DFT results

Within PET-OMat-S (machine-learned potential), CuNi₄Al₅ [P4/mmm, no. 123] is found to have an elastic tensor component C44 of 111.2 GPa and a Voigt-Reuss-Hill Poisson ratio ν_VRH of 0.305. Within DFT (PBEsol), WVIr₂ [P4/mmm, no. 123] is found to have a K_0 of 327 GPa. Within DFT (r2SCAN), ScSbGa₂O₆ [Pcc2, no. 27] is found to have a volume of 13 A^3/atom. Within DFT (r2SCAN), KZn2InSe4 [I222] (remark: without LO-TO splitting) is found to have a highest phonon wavenumber at q = 0 (without LO–TO splitting) of 326 cm-1. Within DFT (PBEsol), CdSn₃Se₄ [P4/mmm, no. 123] (+4.5% shear strain between [100] and [001]) (remark: without LO-TO splitting) is found to have a highest phonon wavenumber at q = 0 (without LO–TO splitting) of 147 cm-1. In the lab, PtS (P42/mmc) shows a band gap of 0.64 eV (tetragonal, B17, polycrystal, thermal gap, p-type). tetragonal PtS was studied in revM11, where its calculated minimum direct band gap equals 7.082 eV. HgZn₄Te₅ [P3m1, no. 156] was studied in DD-r2SCANH, where its calculated energy band gap equals 1.4 eV. Within DFT (PBEsol), LiTaSe3 [R3c] is found to have a K_0 of 52 GPa. TaAl₂ [P4/nmm, no. 129] was studied in PET-OMAD-S (machine-learned potential), where its formation enthalpy equals 0.2 eV per atom. Sc₃GaN [P6₃/mmc, no. 194] was studied in SOGGA, where its formation enthalpy equals -1.1 eV per atom. Within vdW-DF-C09, alpha-Ti is found to have a DOS within ~0.4 eV of E_F of 1.267 states/eV per atom. Within DFT-LDA, Mg₂SrO₃ [P3̄m1, no. 164] is found to have a K_0 of 137 GPa. Sn₂GeSi [R3m, no. 160] (-1.5% biaxial strain in the (0001) plane) was studied in r2SCANh, where its calculated minimum direct band gap equals 0.683 eV. When N (P63/mmc) is measured, a = 4.047, c = 6.683 Å (β, hexagonal). Within HSE06+D3, N [P6₃/mmc, no. 194] (remark: doubtful: two programs disagree under rVV10) is found to have an a-axis length of 3.669 Å, a length of lattice vector c of 7.427 Å, a shortest N–neighbor distance in the first coordination shell of 1.102 Å and a maximum distance from N to its first-shell neighbors of 1.102 Å. Within vdW-DF-cx, CsAlSeS [Ama2] (remark: doubtful) is found to have a hole effective mass (harmonic mean over directions) of 2.984 m_e. Cs₃RbCl₄ [Cmmm, no. 65] was studied in MS1, where its volume equals 43 A^3/atom. BaPdSe₂O₆ [C2/c, no. 15] was studied in MACE-MPA-0 (machine-learned potential), where its volume equals 18 A^3/atom. CaLaPt [Cmcm] was studied in SevenNet-l3i5 (machine-learned potential), where its K_0 equals 39 GPa. Within PET-MAD-S 1.6 (machine-learned potential), HfAuIn [F4̄3m, no. 216] is found to have a formation enthalpy of -0.4 eV per atom. CuAl₃ [Pm3̄n, no. 223] was studied in DFT (r2SCAN) (remark: without LO-TO splitting), where its highest phonon wavenumber at q = 0 (without LO–TO splitting) equals 536 cm-1. InMnVCl₆ [P312, no. 149] was studied in rMGGAC, where its magnetization M equals 0.8 μ_B/atom. Within rVV10, BeMgSn₂As₄ [I4̄2m, no. 121] is found to have a calculated energy band gap of 0.0 eV. SnGe₂SiTe₈ [P4̄, no. 81] was studied in MACE-MPA-0 (machine-learned potential), where its K_0 equals 14 GPa. Within DFT (PBEsol), ReAlSi [P4/nmm, no. 129] is found to have a formation enthalpy of -0.5 eV per atom. Within rVV10, BeTe [R3̄m, no. 166] is found to have a volume of 24 A^3/atom. FePt₃ [I4/mmm, no. 139] was studied in DFT (r2SCAN), where its softest optical mode frequency at q = 0 (negative if unstable) equals 96.45 cm-1. In experiments on unstrained FeC2N2S2 (C2/m), the ordered moment is 4.95 μB (for Fe, 10 K, neutron powder diffraction). Within rVV10, FeC₂N₂S₂ [C2/m, no. 12] (-0.75% uniaxial strain along [100]) (remark: not the ground state) is found to have a DOS within ~0.2 eV of E_F of 0.414 states/eV per atom, a degree of spin polarisation around E_F of -92.86 %, a largest local magnetic moment (spin contribution) of 3.229 μ_B, a strain energy of 0.351 meV per atom and a uniaxial stress (+ tensile, − compressive) of -0.817 GPa. Ti₂MoPt [Fm3̄m, no. 225] was studied in HSE12s, where its DOS within ~0.2 eV of E_F equals 0.189 states/eV per atom and its mean magnitude of the group velocity on the Fermi surface equals 3.919 10⁵ m/s. In experiments on unstrained RuAl (Pm-3m), the band gap is 0 eV (metallic, no gap). B2 RuAl [Pm-3m] (-4.5% uniaxial strain along [111]) was studied in vdW-DF-cx, where its calculated energy band gap equals 0.0 eV. Pb₂CoZnO₂Se₂ [P3m1, no. 156] was studied in DFT (r2SCAN) (remark: not the ground state; without LO-TO splitting), where its highest phonon wavenumber at q = 0 (without LO–TO splitting) equals 569 cm-1. When NbS (P-6m2) is measured, the volume is 15.55 Å³/atom (diffraction). NbS [P6̄m2, no. 187] was studied in GAM, where its volume equals 15 A^3/atom. Within GAM, SrN₂ [I4/mmm, no. 139] is found to have a DOS within ~0.2 eV of E_F of 0.539 states/eV per atom, a mean magnitude of the group velocity on the Fermi surface of 4.834 10⁵ m/s, an orientationally averaged unscreened plasma frequency of 4.752 eV, an ω_p (basal plane) of 3.951 eV, a c-axis Drude plasma frequency of 6.044 eV and a ρ_0λ averaged over transport directions of 11.81 10⁻¹⁶ Ω m².